DFT results

DFT-PBEsol gives a Ti_Sc center (site 2 of 2) in YSc2In2N5 (I4mm, #107) (10% Ti substitution) an a-axis length of 3.273 Å, a lattice constant c of 23.16 Å, a mean distance between the dopant and its 6 nearest neighbours of 2.203 Å and a ΔV_atom/V_atom of -0.368 %.
DFT-r2SCAN predicts that the (110) surface of TiVGe2Si2 (F222, #22) (4.2 Å thick film) (remark: doubtful: it includes the strain energy of another functional's geometry) has a surface energy σ of 1.3 J/m2.
DFT-PBEsol predicts that MoB (I41/amd, #141) has a formation energy of -0.6 eV atom⁻¹. In experiments on MoB (I41/amd), the formation enthalpy is -104 kJ/mol (at 298 K).
DFT-PBEsol gives an ultrathin sheet of Sn2SSe2Te (Pm, #6) (2L) a DOS near EF (about ±0.2 eV) of 0.127 states/eV per atom.